According to DFT (LDA), Co4HfZrSi4 (P4/mmm, No. 123) (uniaxially strained by +3.6% along [110], zero transverse strain) has a density of states within about 0.2 eV of the Fermi level of 0.654 states/eV per atom. According to PET-OMat-S (machine-learned potential), CdMnSe2 (Cm) (+0.8% biaxial strain in the (010) plane) has a volume of 28.0 Å³ per atom. According to PBE0@PBE, a nanosheet of Bi3SbSe2Te4 (biaxially strained in plane by +1.5%) has a calculated band gap of 1.87 eV. At the PET-OMat-S (machine-learned potential) level, LaRhIn5 (P4/mmm, No. 123) shows a volume of 24.7 Å³ per atom. At the DFT-PBEsol level, NaCl-type RbH shows a volume of 26.0 Å³ per atom. In the lab, it shows a volume of 27.50 Å³/atom (diffraction). According to DFT-PBEsol, AgGaSSe (Cc, No. 9) has a hole mass (harmonic mean over directions) of 0.211 m_e. At the DFT (LDA) level, Mo4S3Se5 (P3m1) shows a volume of 18.5 Å³ per atom. At the WC level, LiAgNi2O4 (P2/m) shows a magnetic moment of 0.18 μB per atom. At the rev-vdW-DF2 level, Zr2SeTe3 (P3m1, No. 156) (under biaxial strain of +0.5% in the (0001) plane) shows an energy relative to the unstrained cell of 0.495 meV/atom and a mean in-plane stress, positive in tension of 0.549 GPa. According to DFT-r2SCAN, Pb2HfTiO6 (P4/mmm) (at 3 GPa) has a volume of 13.0 Å³ per atom. According to DFT-PBE, Sr2BiTaO6 (I4/m) (remark: doubtful: it includes the strain energy of another functional's geometry) has a formation energy of -2.52 eV per atom. According to DFT-PBEsol, a nanosheet of NbWS2Se2 (+1% uniaxial strain along the shortest lattice vector) has a density of states within about 0.2 eV of the Fermi level of 0.513 states/eV per atom, an energy relative to the unstrained cell of 1.018 meV/atom and a uniaxial stress, positive in tension of 1.087 N/m. According to DFT-PBE, BiSbO4 (Cmmm, No. 65) (+0.8% [001] uniaxial strain) has a volume of 14.8 Å³ per atom. When unstrained BiSbO4 (C2/c) is measured, the volume is 12.86 Å³/atom (293 K, diffraction). According to LAK, Zn5S3SeTe (Imm2, No. 44) has a calculated smallest direct gap of 1.834 eV. At the LAK level, Pb4C3Ge (P3m1) shows a density of states within about 0.2 eV of the Fermi level of 0.255 states/eV per atom. At the DFT-PBEsol level, RuV3O8 (Cmmm, No. 65) (-0.5% [001] uniaxial strain) shows a magnetic moment of 0.06 μB per atom.